Comparing methods with experiment: band gap

BaPtSi3 (I4mm)
- calculated, DFT (PBE): 0.00 eV
- calculated, r²SCAN+rVV10: 0.00 eV
- calculated, optB86b-vdW: 0.00 eV
- calculated, DFT-LDA: 0.00 eV
- calculated, hybrid DFT (HSE06): 0.00 eV
- lab: 0 eV (BaNiSn3 type, a metal, no gap)

chalcopyrite LiGaTe2 (I-42d)
- calculated, GW (G0W0@PBE): 2.60 eV
- calculated, DFT (r2SCAN): 2.07 eV
- calculated, GW (G0W0@HSE06): 3.11 eV
- calculated, PBE0: 3.18 eV
- calculated, DFT (PBEsol): 1.68 eV
- lab: 2.41 eV (chalcopyrite, single crystal, 298 K)
- lab: 2.31 eV (chalcopyrite)

CdCl2-type CoCl2 (R-3m)
- calculated, DFT (PBE): 0.39 eV
- calculated, mBJ: 3.63 eV
- calculated, DFT (PBEsol): 0.35 eV
- calculated, PBE0: 5.02 eV
- calculated, DFT (r2SCAN): 1.46 eV
- lab: 3.35 eV (optical gap, single crystal, charge-transfer absorption edge)

Mn5Si3-type Zr5Si3
- calculated, DFT (r2SCAN): 0.00 eV
- calculated, LAK: 0.00 eV
- calculated, DFT (PBEsol): 0.00 eV
- calculated, DFT-LDA: 0.00 eV
- calculated, DFT (PBE): 0.00 eV
- lab: 0 eV (a metal, no gap)

LiInS2 (Pna21)
- calculated, GW (G0W0@r²SCAN): 3.77 eV
- calculated, DFT (PBEsol): 2.22 eV
- calculated, PBE0: 4.03 eV
- calculated, DFT-LDA: 2.11 eV
- calculated, DFT (PBE): 2.20 eV
- lab: 3.57 eV (orthorhombic, direct)
- lab: 3.56 eV (295 K, optical transmittance)

Zr4Al3 (P6/mmm)
- calculated, PW91: 0.00 eV
- calculated, DFT (PBEsol): 0.00 eV
- calculated, hybrid DFT (HSE06): 0.00 eV
- calculated, DFT (r2SCAN): 0.00 eV
- calculated, DFT (PBE): 0.00 eV
- lab: 0 eV (metallic, no gap)

ZrRuSi (P-62m)
- calculated, DFT (r2SCAN): 0.00 eV
- calculated, DFT (PBE): 0.00 eV
- calculated, DFT-LDA: 0.00 eV
- calculated, LAK: 0.00 eV
- calculated, PW91: 0.00 eV
- lab: 0 eV (Fe2P type, a metal, no gap)

FeGe2 (I4/mcm)
- calculated, DFT (PBE): 0.00 eV
- calculated, HSEsol: 0.00 eV
- calculated, DFT (PBEsol): 0.00 eV
- calculated, DFT-LDA: 0.00 eV
- calculated, DFT (r2SCAN): 0.00 eV
- lab: 0 eV (metallic, no gap)